DFT results

Y3AlN2 [No. 194] / r²SCAN / volume 18.4 Å³ per atom
CrVSe2Cl2 [Pmm2] / r2SCAN+rVV10 / volume 21.6 Å³ per atom
molybdenum iron boride [No. 127] / r²SCAN / volume 10.5 Å³ per atom [expt.: volume 10.60 Å³/atom (diffraction)]
Ba3Mn2O7 [No. 139] / r2SCAN+U / volume 13.5 Å³ per atom
AlSbSe3 [No. 36] / HSE06+D3 / volume 26.1 Å³ per atom
PbTaSe2 [No. 187] / r²SCAN / volume 24.6 Å³ per atom [expt.: volume 23.96 Å³/atom (diffraction)]
Mg2BN2Cl [C2/c] / r²SCAN / volume 14.9 Å³ per atom [expt.: Mg2BN2Cl (Pbca): volume 14.26 Å³/atom (diffraction)]
Ca3Sn2O7 [Cmcm] / r²SCAN / volume 13.1 Å³ per atom
α-zirconium monosilicide [No. 62] / r²SCAN / volume 17.7 Å³ per atom [expt.: volume 17.41 Å³/atom (diffraction)]
Sc7In3N2 [I4/mmm] / r²SCAN / volume 19.4 Å³ per atom
lithium barium fluoride [No. 221] / r²SCAN / volume 12.6 Å³ per atom
MgVO3 [No. 2] / r²SCAN / volume 9.9 Å³ per atom [expt.: MgVO3 (Cmmm): volume 13.88 Å³/atom (diffraction)]
KZn(CO3)F [No. 188] / r2SCAN+rVV10 / volume 12.7 Å³ per atom [expt.: volume 13.02 Å³/atom (293 K, diffraction)]
PuRhB4 [Pbam] / r²SCAN / volume 10.3 Å³ per atom
spinel manganese thiochromite / r²SCAN / volume 18.4 Å³ per atom [expt.: volume 18.45 Å³/atom (diffraction)]
Sc4GeS2 [No. 63] / r²SCAN / volume 19.4 Å³ per atom